First-principles data

- In2Al4P5As [P3m1]: DFT (PBEsol) (remark: without LO-TO splitting) highest zone-center phonon frequency 456 cm⁻¹
- Tl2CdF4 [I4/mmm]: DFT (PBEsol) (remark: without LO-TO splitting) highest zone-center phonon frequency 414 cm⁻¹
- Sn2CGe [P63mc]: PET-MAD-S 1.6 (machine-learned potential) (remark: without LO-TO splitting) highest zone-center phonon frequency 570 cm⁻¹
- In2BNP2 [Cm]: MACE-MPA-0 (machine-learned potential) (remark: without LO-TO splitting) highest zone-center phonon frequency 653 cm⁻¹
- In4Al2N3Sb3 [P3m1]: MACE-MPA-0 (machine-learned potential) (remark: without LO-TO splitting) highest zone-center phonon frequency 659 cm⁻¹
- Ca2HgI4 [R-3m]: DFT-LDA (remark: without LO-TO splitting) highest zone-center phonon frequency 243 cm⁻¹
- delta-Pd2Al3 [P-3m1], +2% equibiaxial strain in (11-20), other strain components zero: r2SCAN meta-GGA (remark: without LO-TO splitting) highest zone-center phonon frequency 306 cm⁻¹
- BFCl2 [Cmcm]: optB88-vdW (remark: without LO-TO splitting) highest zone-center phonon frequency 1186 cm⁻¹
- Ba3MgO [Pm-3m]: AM05 (remark: without LO-TO splitting) highest zone-center phonon frequency 147 cm⁻¹
- ZrSi2N4 [R3m]: DFT (PBEsol) (remark: without LO-TO splitting) highest zone-center phonon frequency 917 cm⁻¹
- Sr2Ag3In [Cm]: DFT (PBEsol) (remark: without LO-TO splitting) highest zone-center phonon frequency 145 cm⁻¹
- MnPd2In [Fm-3m]: DFT-LDA (remark: without LO-TO splitting) highest zone-center phonon frequency 195 cm⁻¹
- As2O2Se [I4/mmm]: HSE06 hybrid DFT (remark: without LO-TO splitting) highest zone-center phonon frequency 464 cm⁻¹
- HP1-SiS2 [P21/c], +2.4% uniaxial strain along [010], other dimensions held: PET-OMat-S+D3(BJ) (machine-learned potential) (remark: without LO-TO splitting) highest zone-center phonon frequency 593 cm⁻¹ [experimental value: unstrained SiS2 (bulk chain structure of edge-sharing tetrahedra, Ibam): highest zone-centre phonon 630 cm⁻¹ (Raman)]
- Na2Mg2PSb [P4mm]: PET-MAD-S 1.6 (machine-learned potential) (remark: without LO-TO splitting) highest zone-center phonon frequency 320 cm⁻¹
- AgInTe2O8 [C2/m]: HSE06 hybrid DFT (remark: without LO-TO splitting) highest zone-center phonon frequency 875 cm⁻¹